cubic perovskite CsCaF3 (Pm-3m): calculated and measured properties

### Shear modulus
| source | value | notes |
|---|---|---|
| PET-OMat-S (machine-learned potential) | 27.05 GPa | calculated |
| DFT-LDA | 33.84 GPa | calculated |
| GGA-PBEsol | 29.32 GPa | calculated |
| r²SCAN+rVV10 | 32 GPa | calculated |
| PET-OMAD-S (machine-learned potential) | 29.9 GPa | calculated |
| r²SCAN | 31 GPa | calculated |
| SevenNet-l3i5 (machine-learned potential) | 26.98 GPa | calculated |
| PW91 | 28.15 GPa | calculated |
| GGA-PBE | 26.7 GPa | calculated |
| PBE+U | 26.81 GPa | calculated |
| expt. | 30.6 GPa | Voigt average of measured elastic constants |

### C44
| source | value | notes |
|---|---|---|
| SevenNet-l3i5 (machine-learned potential) | 23.13 GPa | calculated |
| GGA-PBE | 22.83 GPa | calculated |
| PET-OMAD-S (machine-learned potential) | 24.51 GPa | calculated |
| DFT-LDA | 25.53 GPa | calculated |
| r²SCAN | 24.86 GPa | calculated |
| PW91 | 23.34 GPa | calculated |
| PBE+U | 22.78 GPa | calculated |
| GGA-PBEsol | 23.44 GPa | calculated |
| PET-OMat-S (machine-learned potential) | 23.38 GPa | calculated |
| expt. | 25.5 GPa | - |

### Bulk modulus
| source | value | notes |
|---|---|---|
| PW91 | 50.78 GPa | calculated |
| PET-OMAD-S (machine-learned potential) | 52.63 GPa | calculated |
| GGA-PBE | 46.93 GPa | calculated |
| DFT-LDA | 65.65 GPa | calculated |
| PET-OMat-S (machine-learned potential) | 47.02 GPa | calculated |
| r²SCAN | 55 GPa | calculated |
| PBE+U | 47.35 GPa | calculated |
| SevenNet-l3i5 (machine-learned potential) | 44.96 GPa | calculated |
| GGA-PBEsol | 53.77 GPa | calculated |
| r²SCAN+rVV10 | 58 GPa | calculated |
| expt. | 50.9 GPa | from measured elastic constants |

### C12
| source | value | notes |
|---|---|---|
| SevenNet-l3i5 (machine-learned potential) | 22.33 GPa | calculated |
| PBE+U | 24.57 GPa | calculated |
| PW91 | 25.98 GPa | calculated |
| DFT-LDA | 31.58 GPa | calculated |
| PET-OMat-S (machine-learned potential) | 24.61 GPa | calculated |
| GGA-PBEsol | 26.45 GPa | calculated |
| GGA-PBE | 24.56 GPa | calculated |
| r²SCAN | 26.94 GPa | calculated |
| PET-OMAD-S (machine-learned potential) | 25.88 GPa | calculated |
| expt. | 25.3 GPa | - |

### Lattice constant a
| source | value | notes |
|---|---|---|
| GGA-PBE | 4.583 Å | calculated |
| GGA-PBEsol | 4.496 Å | calculated |
| r²SCAN | 4.526 Å | calculated |
| expt. | 4.524 Å | cubic perovskite |
| expt. | 4.52 Å | perovskite |
| expt. | 4.523 Å | cubic perovskite, X-ray powder diffraction |
| expt. | 4.526 Å | - |

### C11
| source | value | notes |
|---|---|---|
| PBE+U | 92.91 GPa | calculated |
| PET-OMat-S (machine-learned potential) | 91.83 GPa | calculated |
| PW91 | 100.4 GPa | calculated |
| DFT-LDA | 133.8 GPa | calculated |
| r²SCAN | 113.6 GPa | calculated |
| SevenNet-l3i5 (machine-learned potential) | 90.22 GPa | calculated |
| GGA-PBE | 92.32 GPa | calculated |
| GGA-PBEsol | 108.2 GPa | calculated |
| PET-OMAD-S (machine-learned potential) | 106.1 GPa | calculated |
| expt. | 102 GPa | - |